Calculated properties

compound  symmetry  system  method  result  observed
GeGa<sub>2</sub>Te<sub>4</sub>  I-4m2, No. 119  -  GGA-PBE  mass density 6.097 g/cm³; average distance from each atom to its closest neighbor 2.829 Å; a-axis lattice constant 5.857 Å; lattice parameter c 11.47 Å; mean distance between the gallium site and the 6 closest atoms 2.892 Å  -
MnSe  R-3m, No. 166  -  GGA-PBEsol  mass density 5.978 g/cm³; average distance from each atom to its closest neighbor 2.649 Å; a-axis lattice constant 3.752 Å; lattice parameter c 9.153 Å; mean distance between the selenium site and the 6 closest atoms 2.649 Å  MnSe (Fm-3m): density 5.59 g/cm³
TiMo<sub>3</sub>Co<sub>8</sub>  P-4m2, No. 115  -  GGA-PBEsol  mass density 9.604 g/cm³; average distance from each atom to its closest neighbor 2.427 Å; a-axis lattice constant 4.623 Å; lattice parameter c 6.529 Å; mean distance between the molybdenum site and the 16 closest atoms 2.737 Å  -
CoMn  Pm-3m, No. 221  -  GGA-PBE  mass density 8.144 g/cm³; average distance from each atom to its closest neighbor 2.471 Å; a-axis lattice constant 2.853 Å; mean distance between the manganese site and the 8 closest atoms 2.471 Å  -
L21 TaFe<sub>2</sub>Al  -  -  GGA-PBE  mass density 10.23 g/cm³; average distance from each atom to its closest neighbor 2.564 Å; a-axis lattice constant 5.921 Å; mean distance between the tantalum site and the 8 closest atoms 2.564 Å  -
TiSeS  P3m1, No. 156  -  r²SCAN+D3(BJ)  mass density 4.235 g/cm³; average distance from each atom to its closest neighbor 2.457 Å; a-axis lattice constant 3.467 Å; lattice parameter c 11.97 Å; mean distance between the titanium site and the 6 closest atoms 2.482 Å  -
Al2PAs  P3m1  -  DFT-LDA  mass density 3.139 g/cm³; average distance from each atom to its closest neighbor 2.378 Å; a-axis lattice constant 3.911 Å; lattice parameter c 19.16 Å; mean distance between the aluminum site and the 4 closest atoms 2.395 Å  -
Fe<sub>3</sub>TlSe<sub>3</sub>  P6<sub>3</sub>/m, No. 176  -  GGA-PBE  mass density 6.948 g/cm³; average distance from each atom to its closest neighbor 2.568 Å; a-axis lattice constant 8.951 Å; lattice parameter c 4.195 Å; mean distance between the selenium site and the 4 closest atoms 2.467 Å  -
TiAgAl<sub>2</sub>  Fm-3m, No. 225  -  GGA-PBE  mass density 5.289 g/cm³; average distance from each atom to its closest neighbor 2.776 Å; a-axis lattice constant 6.410 Å; mean distance between the silver site and the 12 closest atoms 2.919 Å  -
B<sub>3</sub>Ta<sub>3</sub>N<sub>8</sub>  P-6, No. 174  -  GGA-PBEsol  mass density 7.314 g/cm³; average distance from each atom to its closest neighbor 1.685 Å; a-axis lattice constant 7.610 Å; lattice parameter c 3.112 Å; mean distance between the tantalum site and the 4 closest atoms 1.923 Å  -
AuVC2O6  R-3  -  DFT-LDA  mass density 5.977 g/cm³; average distance from each atom to its closest neighbor 1.469 Å; a-axis lattice constant 4.777 Å; lattice parameter c 15.51 Å; mean distance between the vanadium site and the 6 closest atoms 1.972 Å  -
rock-salt MgSe  Fm-3m, No. 225  -  GGA-PBEsol  mass density 4.244 g/cm³; average distance from each atom to its closest neighbor 2.724 Å; a-axis lattice constant 5.447 Å; shortest Mg nearest-neighbor distance 2.724 Å  density 4.2 g/cm³ (rock salt), a = 5.451 Å (NaCl type)
Co<sub>2</sub>Si  Fm-3m, No. 225  -  GGA-PBE  mass density 6.614 g/cm³; average distance from each atom to its closest neighbor 2.283 Å; a-axis lattice constant 5.273 Å; mean distance between the cobalt site and the 4 closest atoms 2.283 Å  Co2Si (Pnma): density 7.28 g/cm³ (273 K)
fluorite-type Al2Cu  Fm-3m  -1.5% biaxial strain in the (001) plane  GGA-PBEsol  mass density 4.221 g/cm³; average distance from each atom to its closest neighbor 2.467 Å; shortest Al nearest-neighbour distance 2.467 Å; first-shell Al bond distance (max.) 2.467 Å; relative change in the (001) interplanar spacing 1.345 %  unstrained Al2Cu (θ, I4/mcm): density 4.27 g/cm³
PbSi4C3Ge2  P3m1  -  GGA-PBEsol  mass density 5.613 g/cm³; a-axis lattice constant 3.144 Å; lattice parameter c 17.31 Å  -
ZrSiC2  R3m  -  GGA-PBEsol  mass density 4.521 g/cm³; average distance from each atom to its closest neighbor 1.971 Å; a-axis lattice constant 3.287 Å; lattice parameter c 16.88 Å; mean distance between the zirconium site and the 4 closest atoms 2.144 Å  -
Cu<sub>3</sub>Sn<sub>2</sub>Sb<sub>2</sub>  Cm, No. 8  -  GGA-PBEsol  mass density 8.080 g/cm³; average distance from each atom to its closest neighbor 2.674 Å; a-axis lattice constant 12.45 Å; b-axis length 4.200 Å; lattice parameter c 5.619 Å; cell angle beta (conventional cell) 110.1 degrees  -
Ba2FeMoO6  P4/mmm  P4/mmm order with 33% unlike pairs  GGA-PBEsol  mass density 6.692 g/cm³; average distance from each atom to its closest neighbor 2.109 Å  -
TiRu<sub>2</sub>NbO<sub>8</sub>  Cmmm, No. 65  -  r2SCAN meta-GGA  mass density 5.978 g/cm³; average distance from each atom to its closest neighbor 1.974 Å; a-axis lattice constant 6.585 Å; b-axis length 6.598 Å; lattice parameter c 6.022 Å; mean distance between the ruthenium site and the 6 closest atoms 2.007 Å  -
Tl2PbSnI6  P4/mmm  -  GGA-PBE  mass density 4.979 g/cm³; average distance from each atom to its closest neighbor 3.365 Å; a-axis lattice constant 6.296 Å; lattice parameter c 12.59 Å; mean distance between the thallium site and the 12 closest atoms 4.454 Å  -
MnAl6  Cmcm  -  GGA-PBEsol  mass density 3.424 g/cm³; average distance from each atom to its closest neighbor 2.484 Å; a-axis lattice constant 7.478 Å; b-axis length 6.411 Å; lattice parameter c 8.775 Å; mean distance between the manganese site and the 10 closest atoms 2.533 Å  density 3.31 g/cm³ (X-ray density, X-ray diffraction), a = 7.552, b = 6.498, c = 8.87 Å (on the paper's own axes)
bcc Co  -  -  GGA-PBE  mass density 8.795 g/cm³; average distance from each atom to its closest neighbor 2.436 Å; a-axis lattice constant 2.813 Å; mean distance between the cobalt site and the 8 closest atoms 2.436 Å  a = 2.82 Å (bcc); Co (ε, hexagonal, P63/mmc): density 8800 kg/m³
InB<sub>2</sub>AsSb<sub>2</sub>  I-4m2, No. 119  -  DFT-LDA  mass density 5.981 g/cm³; average distance from each atom to its closest neighbor 2.324 Å; a-axis lattice constant 3.337 Å; lattice parameter c 22.69 Å; mean distance between the boron site and the 4 closest atoms 2.142 Å  -
Hf<sub>3</sub>Si<sub>3</sub>N<sub>8</sub>  Pm, No. 6  -  GGA-PBEsol  mass density 6.626 g/cm³; average distance from each atom to its closest neighbor 1.820 Å; a-axis lattice constant 7.843 Å; b-axis length 3.149 Å; lattice parameter c 8.252 Å; cell angle beta (conventional cell) 115.9 degrees  -
ordered WS<sub>1.5</sub>Se<sub>0.5</sub>  P3m1, No. 156  -  PBE+D3(BJ)  mass density 8.367 g/cm³; average distance from each atom to its closest neighbor 2.430 Å; a-axis lattice constant 3.183 Å; lattice parameter c 12.28 Å; mean distance between the tungsten site and the 6 closest atoms 2.440 Å  -
HgZn3Te4  P3m1  -  r2SCAN meta-GGA  mass density 6.226 g/cm³; average distance from each atom to its closest neighbor 2.672 Å; a-axis lattice constant 4.388 Å; lattice parameter c 14.51 Å; mean distance between the tellurium site and the 4 closest atoms 2.701 Å  -
fluorite-type BaCl<sub>2</sub>  -  +1.5% uniaxial strain along [001]  GGA-PBE  mass density 3.429 g/cm³; average distance from each atom to its closest neighbor 3.200 Å; shortest Cl nearest-neighbour distance 3.200 Å; first-shell Cl bond distance (max.) 3.200 Å; strain averaged over the two transverse directions -0.387 %  unstrained BaCl2 (α, monoclinic): density 3.856 g/cm³ (297 K)
In<sub>4</sub>BPAs<sub>4</sub>  I4mm, No. 107  -  GGA-PBE  mass density 5.918 g/cm³; average distance from each atom to its closest neighbor 2.508 Å; a-axis lattice constant 3.969 Å; lattice parameter c 28.53 Å; mean distance between the boron site and the 6 closest atoms 2.524 Å  -
LuCu5  F-43m  +2% biaxial strain in the (001) plane  GGA-PBEsol  mass density 9.838 g/cm³; average distance from each atom to its closest neighbor 2.544 Å; shortest Cu nearest-neighbour distance 2.409 Å; first-shell Cu bond distance (max.) 3.001 Å; relative change in the (001) interplanar spacing -2.327 %  -
B20 MnSi  P213  -  GGA-PBEsol  mass density 6.168 g/cm³; average distance from each atom to its closest neighbor 2.260 Å; a-axis lattice constant 4.472 Å; mean distance between the silicon site and the 13 closest atoms 2.568 Å  density 5.9 g/cm³ (288 K), a = 4.556 Å (diffraction)
Ta<sub>4</sub>GeC<sub>3</sub>  P-43m, No. 215  +0.5% uniaxial strain along [001]  DFT-LDA  mass density 11.08 g/cm³; average distance from each atom to its closest neighbor 2.129 Å; shortest Ge nearest-neighbour distance 2.507 Å; first-shell Ge bond distance (max.) 2.507 Å; strain averaged over the two transverse directions -0.184 %  -
Pb<sub>4</sub>Si<sub>3</sub>C  P3m1, No. 156  -  GGA-PBE  mass density 6.857 g/cm³; average distance from each atom to its closest neighbor 2.480 Å; a-axis lattice constant 4.271 Å; lattice parameter c 14.18 Å; mean first-shell distance ⟨R⟩ for the Pb site 2.677 Å  -